| crystal | symmetry | system | functional | remark | result | lab value |
|---|---|---|---|---|---|---|
| CsCl-type RuSi | - | - | LDA | - | volume 12 Å³/atom | - |
| RuFe6 | C2/m | [010] axis strained uniaxially by -1.5% | LDA | - | magnetic moment 2.0 μB/atom | - |
| GaAlSe3 | Imma | - | optB88-vdW | - | theoretical band gap 0.0 eV | - |
| β-InI3 | - | biaxially strained by -1.5% in the (001) plane | PET-MAD-S 1.6+D3(BJ) (machine-learned potential) | - | energy relative to the unstrained cell 0.915 meV/atom; mean in-plane stress, positive in tension -0.241 GPa | - |
| L12 NbZn3 | - | - | PET-OMat-S (machine-learned potential) | - | formation energy -0.2 eV/atom | - |
| W3MoGeSi7 | Pm | - | LAK | - | density of states within about 0.4 eV of the Fermi level 0.100 states/eV per atom | - |
| Zn2STe | P3m1 | at 0.5 gigapascals | PBE | - | lowest optical phonon at the zone centre (negative if imaginary) 47.14 cm⁻¹ | - |
| In3AlN2Sb2 | Pmm2 | - | PBEsol | - | density of states within about 0.2 eV of the Fermi level 0.353 states/eV per atom | - |
| rock-salt RbCl | Fm-3m | at 6 GPa | LDA | - | volume 27 Å³/atom | RbCl (Fm-3m) at ambient pressure: volume 35.63 Å³/atom (diffraction) |
| Pb2Si3C5 | P3m1 | - | LAK | doubtful: it includes the strain energy of another functional's geometry | formation energy 0.7 eV/atom | - |
| Mn2AsP2 | P6_3/mmc | biaxially strained by +1.5% in the (11-20) plane | rev-vdW-DF2 | - | density of states within about 0.2 eV of the Fermi level 0.740 states/eV per atom; energy relative to the unstrained cell 4.349 meV/atom; mean in-plane stress, positive in tension 3.561 GPa | - |
| PaN | P6_3/mmc | - | rev-vdW-DF2 | doubtful | mean Fermi velocity 2.704 10⁵ m/s | - |
| Nb3TiO8 | Cmmm | - | PBEsol | - | formation energy -2.7 eV/atom | - |
| Ni3CoN | R3m | - | PET-OMat-S (machine-learned potential) | - | volume 11 Å³/atom | - |
| Cu2ScGaO4 | P-3m1 | - | rSCAN | - | formation energy -2.0 eV/atom | - |
| InGaSb2 | Cm | Cm order with 39% unlike pairs | LDA | - | volume 31 Å³/atom | - |